DFT results

Ni₈GeSi₃ (Pm, no. 6), -3.6% uniaxial strain along [001], other dimensions held by GGA-PBE => mean distance to the nearest neighbour 2.287 Å, shortest distance from Ni to its first shell of neighbours 2.230 Å, longest distance from Ni to its first shell of neighbours 2.821 Å
Mg₂CdZn₂S₅ (R3m, no. 160) by rSCAN (remark: doubtful: it includes the strain energy of another functional's geometry) => formation energy -1.19 eV/atom
Ga3ScO6 (Cm) by MACE-MPA-0 (machine-learned potential) => volume 11.6 Å³/atom
In₅GaN₆ (Cm, no. 8) by GFN1-xTB (tight binding) => volume 16.5 Å³/atom
Ta₂Se₅ (Pbam, no. 55) by DFT-LDA => calculated band gap 0.19 eV
tungsten trisulphide (WS₃) (P6/mmm, no. 191) by PET-OMat-S (machine-learned potential) => volume 27.7 Å³/atom
CuSbS₂O₈ (Pm, no. 6) by SCAN => calculated smallest direct gap 0.376 eV
Al₆As₂PSb₃ (Cm, no. 8), +0.75% shear strain between [100] and [010] by HSE06@PBE => calculated band gap 1.06 eV
Hf₂Zr₃Ti₃Si₈ (Pmm2, no. 25) by r2SCAN meta-GGA => lattice constant a 3.745 Å, lattice constant b 7.527 Å, lattice constant c 9.545 Å, density 6.165 g/cm³, mean distance to the nearest neighbour 2.643 Å, shortest distance from Hf to its first shell of neighbours 2.666 Å
LiBeSb (P6₃/mmc, no. 194) by GGA-PBE => hole mass (harmonic mean over directions) 0.319 m_e, shear modulus (Hill average) 25.18 GPa, Young's modulus (Hill average) 61.96 GPa, elastic constant C11 143.6 GPa, elastic constant C12 41.71 GPa
PbZnSSe (P3m1), at 6 GPa by HSE06@PBE => calculated smallest direct gap 1.475 eV
zinc-blende AlAs (F-43m), -3% biaxial strain in the (001) plane, other dimensions held by r2SCAN meta-GGA => calculated band gap 1.59 eV [experimental value: unstrained AlAs (zinc blende, F-43m): band gap = 2.1 eV (photoresponse of surface barrier contact)]
α-Ga₄GeO₈ (C2/m, no. 12), +2% biaxial strain in the (010) plane by GGA-PBEsol (remark: doubtful) => hole mass (harmonic mean over directions) 3.110 m_e
TiPt₃Si₄ (Pm, no. 6) by PET-MAD-S 1.6 (machine-learned potential) (remark: without LO-TO splitting) => highest zone-center phonon 397 cm-1
HgZnSe2 (P3m1) by PET-OMat-S (machine-learned potential) (remark: without LO-TO splitting) => highest zone-center phonon 194 cm-1
VAg₃ (Pm-3m, no. 221) by GGA-PBE => density of states within about 0.2 eV of the Fermi level 0.687 states/eV per atom, mean Fermi velocity 3.356 10⁵ m/s, spin polarisation near the Fermi level 38.31 %, largest spin moment on one atom 2.767 μB